Computed values

Ga incorporated on the Zn sublattice (Ga(Zn)) (next to 4 S) in Mg2Zn2S3Se (R3m) (site fraction 1/8) was studied in hybrid DFT (HSE06) (remark: doubtful), where its calculated widest gap near the Fermi level equals 1.921 eV, its net spin moment of the cell equals 0.500 μB and its largest spin moment on one atom equals 0.162 μB.
Within optB88-vdW, a neutral Bi-on-Ga antisite in Nb2Co2GaBi (I-42d) (24-atom cell) is found to have a calculated widest gap near the Fermi level of 0.909 eV and a calculated gap between filled and empty levels of 0.000 eV.
Within hybrid DFT (HSE06), Cl substituting for F in BaMgBiF (P4/nmm) (1 in 8) is found to have a calculated widest gap near the Fermi level of 1.514 eV and a calculated gap between filled and empty levels of 1.514 eV. Experiment gives undoped BaMgBiF (LaOAgS-type (1111) tetragonal, P4/nmm) a band gap of 0.9 eV (powder, diffuse reflectance).
NiV2F12 (P-1) was studied in rVV10, where its calculated widest gap near the Fermi level equals 1.067 eV and its calculated gap between filled and empty levels equals 1.067 eV.
Within hybrid DFT (HSE06), β-gallium sesquioxide is found to have a calculated widest gap near the Fermi level of 4.200 eV and a calculated gap between filled and empty levels of 4.200 eV. Experimentally, it has a band gap of 4.85 eV (β, approximate).
Within DFT (r2SCAN), AuSbS2 (P-1) is found to have a calculated widest gap near the Fermi level of 0.776 eV and a calculated gap between filled and empty levels of 0.776 eV.
Within hybrid DFT (HSE06), a neutral Mg-on-Ru antisite (Mg(Ru)) in Mg2RuH6 (Fm-3m) (supercell size: 72 atoms) is found to have a calculated widest gap near the Fermi level of 3.722 eV and a calculated gap between filled and empty levels of 3.722 eV.
AgC2N3 (silver(I) dicyanamide) (Pnma) was studied in DFT (r2SCAN), where its calculated widest gap near the Fermi level equals 3.961 eV and its calculated gap between filled and empty levels equals 3.961 eV.
Hf substituting for Sc in ScGa2AlN4 (Pm) (1 in 4) was studied in vdW-DF-C09 (remark: doubtful: the moment doesn't fit the electron count, so bands are partly filled on this k-mesh), where its calculated widest gap near the Fermi level equals 2.646 eV and its calculated gap between filled and empty levels equals 0.000 eV.
Sn incorporated on the As sublattice (Sn(As)) in In4P3As (Pmm2) (site fraction 1/4) was studied in hybrid DFT (HSE06), where its calculated widest gap near the Fermi level equals 0.587 eV and its calculated gap between filled and empty levels equals 0.000 eV.
Within DFT-PBEsol, Ru substituting for Al in AgAlTe2 (I-42d) (1 in 10) (remark: doubtful) is found to have a calculated widest gap near the Fermi level of 0.244 eV. As measured, undoped AgAlTe2 (chalcopyrite, I-42d) has a band gap of 2.35 eV.
Within hybrid DFT (HSE06), a two-dimensional crystal of Sb4Se3Te3 is found to have a calculated widest gap near the Fermi level of 0.955 eV and a calculated gap between filled and empty levels of 0.955 eV.